Simulation summary

r2SCAN gives CaKSiB7 in Pmc21 an enthalpy of formation of -0.2 eV atom⁻¹.

r2SCAN gives HfMgF6 in Fm-3m an enthalpy of formation of -4.0 eV atom⁻¹.

r2SCAN+rVV10 gives Ti3KCl6 in P-31m an enthalpy of formation of -1.8 eV atom⁻¹.

HSE06+D3 gives NaAuCO3 in Cmmm an enthalpy of formation of -1.2 eV atom⁻¹.

r2SCAN+rVV10 gives V2LiCsCl6 in P-6m2 an enthalpy of formation of -1.9 eV atom⁻¹.

PBE predicts that Mg2Ba2Sb2Se in R-3m has an enthalpy of formation of -1.2 eV atom⁻¹.

r2SCAN predicts that Ga2Pt3Y in P6/mmm has an enthalpy of formation of -1.0 eV atom⁻¹.

PBE gives Ti2B2N in R-3m an enthalpy of formation of -1.3 eV atom⁻¹.

Measurements on BaF2 (Fm-3m) find a formation enthalpy of -4.1703 eV/atom (298 K). HSE06 predicts that hexagonal barium difluoride has an enthalpy of formation of -3.9 eV atom⁻¹.

As measured, IrGe (Pnma) has a formation enthalpy of -66.21 kJ/mol, or -0.3431 eV/atom (direct synthesis calorimetry). r2SCAN predicts that IrGe in Pnma has an enthalpy of formation of -0.3 eV atom⁻¹.

r2SCAN+U gives SnCoAs2O6 in I-42d an enthalpy of formation of -1.5 eV atom⁻¹.

r2SCAN+U predicts that Ti3Ni4Li9O16 in R3m has an enthalpy of formation of -2.2 eV atom⁻¹.

PBE gives CrMn3F10 in P-1 an enthalpy of formation of -2.5 eV atom⁻¹.

LDA predicts that MgCu2O4 in P-1 has an enthalpy of formation of -1.3 eV atom⁻¹.

PBE predicts that GaCuI4 in I-4 has an enthalpy of formation of -0.4 eV atom⁻¹.

r2SCAN+D4 gives P2O2Br8 in P-1 an enthalpy of formation of -0.7 eV atom⁻¹.